Calculated properties

Formula & Symmetry & Case & Method & Remark & Highest phonon wavenumber at q = 0 (without LO–TO splitting) [cm⁻¹] & observed \\
\hline
A15 V3Sn & - & - & PET-OMAD-S (machine-learned potential) & without LO-TO splitting & 259 & - \\
cubic Ge1 Hg2 & Fm-3m, #225 & - & PET-OMAD-S (machine-learned potential) & without LO-TO splitting & 65 & - \\
cubic Br1 Li1 & F-43m, #216 & - & GGA-PBEsol & without LO-TO splitting & 295 & Br1 Li1 (Fm-3m): highest zone-centre phonon 170 cm⁻¹ (film, far-infrared transmission) \\
hexagonal Be & P63/mmc, #194 & under an applied pressure of 10 GPa & MACE-MPA-0 (machine-learned potential) & without LO-TO splitting & 769 & - \\
trigonal Al2 Cu1 Rh1 & P3m1, #156 & - & GGA-PBEsol & without LO-TO splitting & 372 & - \\
half-Heusler TiCoSb & F-43m & +1.2% biaxial strain in the (001) plane & GGA-PBEsol & without LO-TO splitting & 261 & unstrained TiCoSb (half-Heusler, F-43m): highest zone-centre phonon 264 cm⁻¹ (300 K, Raman spectroscopy) \\
rhombohedral Al4 P1 Sb3 & R3m, #160 & - & GGA-PBEsol & without LO-TO splitting & 414 & - \\
trigonal As1 In1 N1 Y1 & P3m1, #156 & - & GGA-PBEsol & without LO-TO splitting & 468 & - \\
In1 P1 & - & under an applied pressure of 6 GPa & GGA-PBEsol & without LO-TO splitting & 327 & In1 P1 (zinc blende, F-43m) at ambient pressure: highest zone-centre phonon 305 cm⁻¹ (single crystal, 300 K, Raman scattering) \\
trigonal C1 Hf1 N2 Zr2 & P3m1, #156 & - & GGA-PBEsol & without LO-TO splitting & 608 & - \\
BaCu2S2 & I4/mmm & +2% biaxial strain in the (001) plane & GGA-PBEsol & without LO-TO splitting & 293 & - \\
tetragonal Cd1 Cl4 K2 & I4/mmm, #139 & - & GGA-PBEsol & without LO-TO splitting & 262 & - \\
orthorhombic As1 Ga1 N1 Sb1 & Pmm2, #25 & - & GGA-PBEsol & without LO-TO splitting & 437 & - \\
AlBNP & P3m1 & -1% uniaxial strain along [1-100] & GGA-PBEsol & without LO-TO splitting & 856 & - \\
HfNbC2 & P4/mmm & - & GGA-PBEsol & without LO-TO splitting & 627 & - \\
trigonal Al1 In2 N3 & P-3m1, #164 & - & GGA-PBEsol & without LO-TO splitting & 604 & - \\
cubic Nb1 Ru1 Sb1 & F-43m, #216 & cell parameters taken from NbFeSb & DFT-LDA & without LO-TO splitting & 297 & - \\
rhombohedral Na1 S2 Ti1 & R-3m, #166 & - & DFT-LDA & without LO-TO splitting & 402 & - \\
argutite (GeO2) & - & - & PET-OMAD-S (machine-learned potential) & without LO-TO splitting & 810 & highest zone-centre phonon 873 cm⁻¹ (rutile-type, 300 K, micro-Raman spectroscopy) \\
tetragonal Co2 Cu1 Nb1 & P4/mmm, #123 & - & MACE-MPA-0 (machine-learned potential) & without LO-TO splitting & 241 & - \\
InGaN2 & R3m & - & PET-OMAD-S (machine-learned potential) & without LO-TO splitting & 642 & - \\
rhombohedral Cd1 Ge1 N2 & R-3m, #166 & - & PET-MAD-S 1.6+D3(BJ) (machine-learned potential) & without LO-TO splitting & 652 & - \\
tetragonal Cd1 S2 Zn1 & P-4m2, #115 & -1.2% (001) biaxial strain & Stillinger-Weber (force field) & without LO-TO splitting & 456 & - \\
cubic Mo1 Ta1 & Pm-3m, #221 & - & PET-OMAD-S (machine-learned potential) & without LO-TO splitting & 226 & - \\